Simulation summary

According to revPBE, ordered ZnSe0.5Te0.5 [#156] (remark: without LO-TO splitting) has a highest zone-center phonon frequency of 192 cm⁻¹. According to SevenNet-0 (machine-learned potential), B2 NiGa [Pm-3m] (-1% biaxial strain in the (110) plane) (remark: without LO-TO splitting) has a highest zone-center phonon frequency of 210 cm⁻¹. At the DFT-PBE level, a nanosheet of ordered AlTe0.5Se0.5 (remark: without LO-TO splitting) shows a highest zone-center phonon frequency of 443 cm⁻¹. At the GFN1-xTB (tight binding) level, ordered Ge0.1Si0.9 [#8] (remark: without LO-TO splitting) shows a highest zone-center phonon frequency of 443 cm⁻¹. At the PET-OMat-S (machine-learned potential) level, Au3Cu3Sb2 [#25] (remark: without LO-TO splitting) shows a highest zone-center phonon frequency of 201 cm⁻¹. At the DFT-PBEsol level, Sr6GeN2S [P4/mmm] (remark: without LO-TO splitting) shows a highest zone-center phonon frequency of 426 cm⁻¹. According to DFT-PBE, platinum diphosphide [#15] (remark: without LO-TO splitting) has a highest zone-center phonon frequency of 468 cm⁻¹. At the DFT-PBE level, rocksalt hafnium nitride [#225] (biaxial ε∥ = +1.5%, (001) plane) (remark: without LO-TO splitting) shows a highest zone-center phonon frequency of 493 cm⁻¹. According to PW91, B1 cadmium telluride (remark: without LO-TO splitting) has a highest zone-center phonon frequency of 71 cm⁻¹. Experiment gives CdTe (F-43m) a highest zone-centre phonon of 141 cm⁻¹ (Raman scattering). According to vdW-DF2, yttrium fluoride [#221] (remark: without LO-TO splitting) has a highest zone-center phonon frequency of 430 cm⁻¹. Experiment gives YF3 (Pnma) a highest zone-centre phonon of 514 cm⁻¹ (295 K, polarized Raman). According to DFT-PBEsol, ordered Ga0.5Al0.5P [#115] (uniaxial [100] strain of +3%, laterally clamped) (remark: without LO-TO splitting) has a highest zone-center phonon frequency of 424 cm⁻¹. At the SevenNet-0 (machine-learned potential) level, In4GaAs2Bi3 [#119] (remark: without LO-TO splitting) shows a highest zone-center phonon frequency of 205 cm⁻¹. According to PET-OMat-S (machine-learned potential), spinel cadmium thioaluminate (remark: without LO-TO splitting) has a highest zone-center phonon frequency of 408 cm⁻¹. Experiment gives CdAl2S4 (I-4) a highest zone-centre phonon of 446.9 cm⁻¹ (single crystal, Raman scattering at room temperature). According to PBE+D3, AgNaF2 [#166] (remark: doubtful; without LO-TO splitting) has a highest zone-center phonon frequency of 353 cm⁻¹. At the PBE+D3(BJ) level, Sb2Te3 [R-3m] (+2% biaxial strain in the (0001) plane, other dimensions held) (remark: without LO-TO splitting) shows a highest zone-center phonon frequency of 160 cm⁻¹. When unstrained Sb2Te3 (rhombohedral, R-3m) is measured, the highest zone-centre phonon is 165 cm⁻¹ (Raman spectroscopy). At the DFT-PBE level, ordered Ge0.25Si0.75 [#11] (under 4.5 GPa pressure) (remark: without LO-TO splitting) shows a highest zone-center phonon frequency of 514 cm⁻¹. Measurements on Ge0.25Si0.75 (diamond-type random alloy, Fd-3m) find a highest zone-centre phonon of 502 cm⁻¹ (film, 300 K, Raman scattering).